compound	symmetry	system	functional	remark	result	measured
RuIrNi4Al2C	#123	[110] axis strained uniaxially by +2.4%	DFT-LDA	-	density of states within about 0.4 eV of the Fermi level 0.650 states/eV per atom	-
Mg2TiHg	#123	-	PBEsol+SOC	-	calculated band gap 0.00 eV	-
Zr6AuSn	#200	-	PET-OMAD-S (machine-learned potential)	-	shear modulus (Hill average) 49.82 GPa; Young's modulus (Hill average) 129.7 GPa; elastic constant C11 206.0 GPa; elastic constant C12 60.85 GPa; elastic constant C44 38.57 GPa; Poisson's ratio (Hill average) 0.302	-
Pb2SnZrO6	#123	-	MACE-MPA-0 (machine-learned potential)	without LO-TO splitting	highest zone-center phonon 710 cm⁻¹	-
Ba2HfTaO6	P4/mmm	+1% biaxial strain in the (110) plane	LAK	-	density of states within about 0.2 eV of the Fermi level 0.256 states/eV per atom	-
ordered Mo0.25W0.75Rh2	#2	-	BEEF-vdW	doubtful: it includes the strain energy of another functional's geometry	energy relative to the Cm order 0.022 meV/atom	-
CrTi5ZrN7	#160	-	DFT-LDA	-	density of states within about 0.4 eV of the Fermi level 0.415 states/eV per atom; spin polarisation near the Fermi level 4.13 %; largest spin moment on one atom 2.051 μB	-
Rh4Zn3Sn	#139	-	DFT (PBEsol)	-	lowest optical phonon at the zone centre (negative if imaginary) 119.0 cm⁻¹	-
Cd2Be3Se5	I-4m2	-	r2SCAN meta-GGA	-	formation energy -0.79 eV per atom	-
Zn2Y	#227	-	DFT (PBEsol)	doubtful: the average over energy may be far from the value at the Fermi level itself, and can even change the other way	density of states within about 0.2 eV of the Fermi level 0.705 states/eV per atom	-
Ca3Ga3Si2SbO14	#150	-	HSE06 hybrid DFT	-	volume 12.4 Å³ per atom	-
Y4AlSiNO8	#14	-	DFT (PBEsol)	-	lattice constant a 7.577 Å; lattice constant b 10.36 Å; lattice constant c 10.80 Å; density 4.594 g/cm³; mean distance to the nearest neighbour 1.912 Å; β of the conventional cell 109.6 °	a = 7.449, b = 10.393, c = 11.056 Å (300 K, powder XRD, on the paper's own axes)